formula & symmetry & system & functional & remark & result & observed \\
\hline
CuAu-type NaBi(110) slab & - & d_slab = 12.2 Å & optB88-vdW & - & density of electronic states g(E) within roughly 0.2 eV on either side of the Fermi level 0.584 states/eV per atom & - \\
ZrTiO4 (zirconium titanate) & - & (100) surface slab, ≈8 Å thick, O → Se substitution at the outermost O sites & rSCAN & - & electron affinity (EA) 4.6 eV & - \\
Zr2Ta3(0001) slab & R-3m & d_slab = 14.6 Å & RPBE & - & work function Φ 2.9 eV & - \\
TiNbCN & R3m & neutral N vacancy, 28-atom cell, from the pure elements & r²SCAN & - & formation energy E_f 2.2 eV & - \\
NbV3O8 & P2/m & - & SevenNet-0 (machine-learned potential) & - & K0 167 GPa & - \\
GaB5As6 & Cm & neutral gallium on the boron site (site 4 of 5), 36-atom supercell, elemental reference states & PBEsol+D3 & doubtful: it includes the strain energy of another functional's geometry & formation energy E_f 0.1 eV & - \\
theta-aluminum oxide(100) slab & - & d_slab = 5.8 Å & GGA-PBE & - & surface energy γ 0.6 J m⁻² & Al2O3 (phase not stated): mean surface energy 0.9 J/m² \\
ZrTiGe2(11-20) slab & R-3m & d_slab = 3.8 Å & GGA-PBE & - & density of electronic states g(E) within roughly 0.2 eV on either side of the Fermi level 0.917 states/eV per atom & - \\
In5AlPAs5 & P1 & neutral phosphorus on the indium site (site 3 of 5), 24-atom supercell, elemental reference states & WC & doubtful: it includes the strain energy of another functional's geometry & formation energy E_f 1.9 eV & - \\
Hf2SSe2Te & Pm & nanosheet, thickness 1 layer & PET-OMAD-S (machine-learned potential) & doubtful: it includes the strain energy of another functional's geometry & ΔHf -1.3 eV atom⁻¹ & - \\
CaMgSi (calcium magnesium silicide) & P-6m2 & (11-20) facet, d_slab = 11.4 Å & vdW-DF-C09 & - & work function Φ 3.3 eV & - \\
MoSn3S8 & R-3m & bromine atom occupying a sulfur lattice site (next to 3 Sn), 12.5% Br doping & MS2 & - & density of electronic states g(E) within roughly 0.4 eV on either side of the Fermi level 0.334 states/eV per atom & - \\
beta-cobalt(111) slab & - & d_slab = 22.0 Å & GGA-PBEsol & - & magnetic moment per atom 1.6 Bohr magnetons per atom & - \\
In2ScGaO6 & R3 & - & PBEsol0 & doubtful: it includes the strain energy of another functional's geometry & excess enthalpy over a mechanical mixture of R3c InScO3 and R3c InGaO3 4.619 meV atom⁻¹ & - \\
PtNiGeSi & - & (110) surface slab, approximately 7 Å in thickness, {110}-oriented in the parent tetragonal frame, vanadium in place of the outermost germanium & GGA-PBE & - & magnetic moment per atom 0.2 Bohr magnetons per atom & - \\
Cd2Sn2AsP3 & C2 & neutral As-on-Cd antisite, 32-atom cell & HSE & doubtful: the step to a band edge, which was taken from another method's bands, may not hold here & calculated E_LUMO − E_HOMO 0.000 eV & - \\
TiMoCoAu & P4mm & - & SevenNet-l3i5 (machine-learned potential) & - & K0 162 GPa & - \\
Mo2S3Se & Pm & nanosheet, thickness 1 layer & r2SCAN+D3(BJ) & doubtful & electron affinity (EA) 4.5 eV & - \\
SrFe2As2 (Sr-122) & I4/mmm & - & GGA-PBE & doubtful & cell volume per atom 18 Å³/atom & volume 19.04 Å³/atom (diffraction) \\
FePCl & Pmn21 & S substituting for Cl, 12.5% S & RPBE & - & total magnetic moment per cell 1 Bohr magnetons; max. atomic spin moment ms 0.606 Bohr magnetons & - \\
SnSiGe2 & P-4m2 & boron atom occupying a silicon lattice site, 12.5% B doping & r²SCAN & - & calculated E_LUMO − E_HOMO 0.000 eV & - \\
GaP (gallium(III) phosphide) & - & - & DFT-LDA & doubtful: it includes the strain energy of another functional's geometry & ΔHf -0.4 eV atom⁻¹ & formation enthalpy -103 kJ/mol (from red phosphorus, at 298 K, by solution calorimetry in liquid tin) \\
diamond cubic Si & Fd-3m & (111) surface, 9.4 Å film, hydrogen-capped & HSE06@PBE & - & electron affinity (EA) 3.4 eV & - \\
BaS2 (barium disulfide) & C2/c & - & PET-MAD-S 1.6 (machine-learned potential) & - & cell volume per atom 30 Å³/atom & volume 29.04 Å³/atom (diffraction) \\
L12 TiZn3 & Pm-3m & neutral Zn vacancy, 32-atom cell & GGA-PBEsol & doubtful: the average over energy may be far from the value at the Fermi level itself, and can even change the other way & density of electronic states g(E) within roughly 0.4 eV on either side of the Fermi level 0.746 states/eV per atom & - \\
Pb2Si3Ge5 & Imm2 & - & r²SCAN & - & density of electronic states g(E) within roughly 0.4 eV on either side of the Fermi level 0.064 states/eV per atom & - \\
HfZrN2 & P-3m1 & - & rev-vdW-DF2 & doubtful: it includes the strain energy of another functional's geometry & ΔHf -2.0 eV atom⁻¹ & - \\
WRuO4(100) slab & P-42_1m & d_slab = 9.5 Å & GGA-PBEsol & doubtful: the gap is so narrow that the bands may be crossed or inverted & calculated smallest valence-to-conduction band gap at the same k-point 0.334 eV & - \\
BaSi2 (barium disilicide) & P6/mmm & (11-20) facet, d_slab = 4.1 Å & r2SCAN+SOC & - & density of electronic states g(E) within roughly 0.2 eV on either side of the Fermi level 0.426 states/eV per atom & - \\
HfTi4N5 & R-3m & zirconium atom occupying a hafnium lattice site, on 1 of 4 sublattice sites & GGA-PBEsol & - & density of electronic states g(E) within roughly 0.4 eV on either side of the Fermi level 0.395 states/eV per atom & - \\
CdHgZn3S5 & R3m & - & Stillinger-Weber (force field) & - & elastic tensor component C44 24.92 GPa & - \\
TiW6 & Fmmm & - & DFT-LDA & - & density of electronic states g(E) within roughly 0.4 eV on either side of the Fermi level 0.625 states/eV per atom & - \\